First-principles data

Crystal & Symmetry & Case & Functional & Remark & Result & experimental value \\
\hline
SnMe(NMe2)3 adsorbed on α-cristobalite SiO2(101) with 4.9 single silanols per nm² & - & intact molecule, surface coverage 0.61 nm^-2 & ωB97M-V//r2SCAN+rVV10 & the same calculation in r2SCAN+rVV10 missed its lab check & adsorption energy (negative if bound) -1.31 eV & - \\
Li$_{2}$MgTl & Fm-3m & - & r²SCAN & - & lattice parameter a 6.705 angstrom & a = 6.803 Å (diffraction) \\
amorphous In-Ga-Zn oxide (In:Ga:Zn = 1:3:6) & - & O atom (bonded to 1 In, 1 Ga and 2 Zn at 2.01 to 2.26 Å), defect-free, quenched sample 2 & r2SCAN with semicore states & such values missed their lab check; a learned potential made the glass & ¹⁷O quadrupole coupling C_Q (eQV_zz/h) 2.42 MHz & - \\
gaseous W(N2) & - & name: (dinitrogen)tungsten & ωB97M-V without VV10//ωB97X-D3(BJ) & a ground state's spin is unsure & permanent electric dipole moment 0.34 D & - \\
amorphous HfO$_{2}$ surface bearing 6.7 OH groups per nm² & - & inhibitor layer of isopropanol (bound by iPrOH + OH* → C3H7O* + H2O), grafting density 0.8 molecules/nm², 1.19 nm² simulation cell & r2SCAN+rVV10 & one patch of a glass that a learned potential made & mean O–Hf bond distance between adsorbate and surface 2.16 angstrom; mean fragment charge (Bader) for the largest adsorbed piece of a molecule -0.69 e; change in the surface-normal dipole moment per cell compared with the uninhibited surface, positive if its positive end is on the vacuum side 0.12 e Å & - \\
reaction step from WOCl$_{4}$* and AlH$_{2}$* to WOCl$_{3}$* and AlH$_{2}$Cl* on the W(110) facet & - & - & rev-vdW-DF2 & this method puts whole depositions too far uphill & Δ$_{r}$E for separately adsorbed species -1.24 eV & - \\
cubic scandium oxide & Ia-3 & oxygen–scandium divacancy (V$_\text{O}$–V$_\text{Sc}$), charge -1, on the Sc site with 6 O at 2.08 to 2.16 Å, atom: Sc with 5 O at 1.97 to 2.13 Å, 2.3 Å from the defect & PBEsol ΔSCF on r2SCAN geometries & such values missed their lab check, which had only other elements & Sc 2p BE shift referenced to the same crystallographic site in the pristine host -0.38 eV; Sc 2p core-level shift with respect to the site-averaged pristine bulk value -0.41 eV & - \\
a shorted capacitor of polar (Pca21) Hf0.5Zr0.5O2 (001) between W(110) electrodes & - & 8 cation planes thick, ordered alloy, bcc W strained to fit the film, abrupt single-domain model, polarization counted from cubic fluorite, with Y in place of all the outermost cations and 1/2 O removed for each outermost cation at its top interface, polarized away from the top interface & PBEsol on r2SCAN+rVV10 geometries & the same calculation in HSE06 missed its lab check & conduction-band offset from the electrode Fermi level (P away from the interface) 2.28 eV; φ$_{Bn}$ at the interface where P points from the film into the electrode 1.66 eV; φ$_{Bp}$ at the interface where P points from the electrode into the film 1.76 eV; E$_{F}$ − E$_{V}$ at the interface that the polarisation points towards 2.39 eV & - \\
non-crystalline In–Ga–Zn oxide with [In]:[Ga]:[Zn] = 4:1:1 & - & Ga atom (bonded to 5 O at 1.93 to 2.00 Å), melt-quench model no. 1, without defects & LAK on r2SCAN geometries & such values missed their lab check; a learned potential made the glass & nuclear quadrupole coupling constant C_Q of ⁷¹Ga 26.6 MHz & - \\
(In, H) co-doped anatase TiO$_{2}$ (1 In_Ti + 1 H_i in 8 f.u.) & - & most stable of the configurations considered, cell and ions relaxed without stress, Cm (No. 8), a ≤ b along the ideal anatase axes & GGA-PBEsol & the same calculation in r2SCAN+rVV10 missed its lab check & a-axis soft-mode frequency 101 cm-1; soft-mode frequency along the b axis 57 cm-1; soft-mode frequency along the c axis 103 cm-1; a-axis soft-mode contribution normalized to the a-axis ionic dielectric constant 0.41; soft-mode share of the b-axis lattice permittivity 0.19; soft-mode fraction of the ionic dielectric constant along c 0.14 & - \\
4H-silicon carbide & - & complex formed by H at an interstitial site and H at an interstitial site (H$_\text{i}$–H$_\text{i}$), 4H polytype, charge -1, spin 1/2, about C1 symmetry, nucleus: Si with 4 C at 1.88 to 1.89 Å, 3.95 Å from the atom with the most spin & HSE & this charge is never the stable one & N↑ − N↓ in the atom's Voronoi cell 0.017 electrons; local s-channel spin population (PAW-sphere projection) 0.003 electrons; net p-electron spin within the atom's projector augmented-wave sphere 0.010 electrons; atomic d spin population ρ$_{d}$ (PAW sphere) 0.001 electrons & - \\
ThCr2Si2-type Ir$_{2}$Si$_{2}$Y & - & - & r2SCAN with spin–orbit coupling + Boltzmann transport & the same calculation in r2SCAN missed its lab check & electron mean free path λ along a at 295 K, from the ρλ product and the phonon-limited resistivity 8.15 nm; EMFP at 295 K, ∥ c (ρλ product / phonon-limited resistivity) 10.4 nm; electron mean free path along [100], weighted by contribution to the current, at 295 K 9.84 nm; c-axis electron mean free path at 295 K (current-weighted average) 11.2 nm & - \\